First-principles data

crystal & symmetry & case & method & remark & mean electron effective mass [m_e] & observed \\
\hline
SSe₂ & P2₁ & under biaxial strain of -3.6% in the (001) plane & HSE06+D3 & doubtful & 0.52 & - \\
C₂P₂Te₃ & Pnma & - & DFT (r2SCAN) & - & 0.39 & - \\
C₇H₃ClN₂O₂ & P1̄ & under an applied pressure of 6 GPa & rVV10 & doubtful & 4.32 & - \\
Ba₂Na₂O₂S₄U & P1̄ & +2.4% [001] uniaxial strain & hybrid DFT (HSE06) & doubtful & 3.65 & - \\
La₂LuO₆Sc & Pm & constrained to the La₂YLuO₆ lattice & DFT (r2SCAN) & - & 1.53 & - \\
LiS (lithium disulfide) & P6₃/mmc & ε_biax = +4.5% in the (0001) plane, all other strains zero & DFT (PBEsol) & - & 0.68 & - \\
Cl₆Li₂Pt & Fm3̄m & - & DFT (PBEsol) & - & 0.51 & - \\
AsGa₂In₂P₃ & Pm & under biaxial strain of +1.5% in the (001) plane & DFT (r2SCAN) & - & 0.08 & - \\
Al₂OTe₂ & Imm2 & - & SCAN & - & 0.38 & - \\
Ba₂Cl₂PTl & P6̄m2 & under biaxial strain of +4.5% in the (0001) plane & DFT (LDA) & doubtful: the gap is so narrow that the bands may be inverted & 0.25 & - \\
C₄H₄Cl₂ & P1̄ & under an applied pressure of 1.5 GPa & HSE06+D3 & - & 1.02 & - \\
HfSiO₄ (hafnium silicate) & Cmmm & under biaxial strain of -1.2% in the (010) plane & DFT (r2SCAN) & - & 0.59 & - \\
CaMg₂MnSe₄ & Fmmm & - & SCAN+rVV10 & - & 0.29 & - \\
Na2AgTlF6 & R3 & at 2.5 GPa & GLLB-SC & - & 0.73 & - \\
C2H7N3O2 & P-1 & - & r2SCAN+D3(BJ) & - & 3.23 & - \\
Mg2Ge2BiSb3 & C2 & - & DFT (r2SCAN) & - & 0.04 & - \\
ZnO (zinc oxide) & - & under biaxial strain of -1.2% in the (101̄0) plane & SCAN+rVV10 & - & 0.18 & unstrained ZnO (hexagonal (C6v), P63mc): electron mass 0.28 m_e (single crystal) \\
cubic cadmium selenide & F4̄3m & ε_biax = +2.4% in the (110) plane, all other strains zero & DFT (r2SCAN) & - & 0.09 & CdSe (F-43m): electron mass 0.119 m_e (film, doped, 10.5 nm, 4.2 K, cyclotron resonance) \\
AlBGa₃N₅ & R3m & - & DFT (r2SCAN) & - & 0.26 & - \\
N (nitrogen) & P1̄ & -1.5% [010] uniaxial strain & r2SCAN+D3(BJ) & - & 1.31 & - \\
AuBiCs₂ & Cmcm & - & DFT (r2SCAN) & - & 0.23 & - \\
Y3ScO6 & R3 & +1.6% uniaxial strain along [0001] & DFT (PBEsol) & doubtful & 1.65 & - \\
PSbSe₄ & P1̄ & - & vdW-DF-C09 & - & 0.47 & - \\
MgSe₃TeZn₃ & Amm2 & - & BLYP & - & 0.10 & - \\